First-principles data

Task: estimate the DFT (PBEsol) result for HfNi4Cd (F-43m).
Answer: mean atomic volume 13.0 Å³ per atom

Task: estimate the SevenNet-0 (machine-learned potential) result for AlTi4W5 (P4/mmm) (remark: doubtful: it relaxed to a cell whose proportions differ from the given one's by over 8%).
Answer: mean atomic volume 15.7 Å³ per atom

Q: What does DFT-LDA give for ZnCN2 (P63/mmc)?
A: The mean atomic volume is 10.1 Å³ per atom.
As measured, ZnCN2 (I-42d) has a volume of 13.16 Å³/atom (293 K, diffraction).

Task: estimate the DFT (PBEsol) result for In2PAs (P3m1).
Answer: mean atomic volume 26.8 Å³ per atom

Q: What does r2SCAN meta-GGA give for SnTaO3 (C2) (+1.6% biaxial strain in the (100) plane)?
A: The mean atomic volume is 17.1 Å³ per atom.
As measured, unstrained SnTaO3 (Pm-3m) has a volume of 11.68 Å³/atom (diffraction).

Q: What does MACE-MPA-0 (machine-learned potential) give for CuCd2GaS4 (I-42m) (-1.5% uniaxial strain along [001])?
A: The mean atomic volume is 22.5 Å³ per atom.

Task: estimate the PET-OMAD-S (machine-learned potential) result for Ti8Ru (I4/mmm) (at 12 GPa).
Answer: mean atomic volume 14.5 Å³ per atom

Q: What does DFT (PBEsol) give for AgAlGeS4 (I-4) (remark: doubtful: it relaxed to a cell whose proportions differ from the given one's by over 8%)?
A: The mean atomic volume is 21.9 Å³ per atom.

Task: estimate the SevenNet-l3i5 (machine-learned potential) result for MgBe2Zn3Te6 (P3m1).
Answer: mean atomic volume 28.3 Å³ per atom

Q: What does r2SCAN meta-GGA give for B3Al5As3Sb5 (R3m)?
A: The mean atomic volume is 22.9 Å³ per atom.

Q: What does SevenNet-0+D3(BJ) (machine-learned potential) give for CS14 (R-3m) (at 2 GPa)?
A: The mean atomic volume is 22.4 Å³ per atom.
When CS14 (R-3m) at ambient pressure is measured, the volume is 25.30 Å³/atom (diffraction).

Q: What does SevenNet-0 (machine-learned potential) give for rock-salt VN (Fm-3m)?
A: The mean atomic volume is 8.8 Å³ per atom.
When VN (Fm-3m) is measured, the volume is 8.79 Å³/atom (diffraction).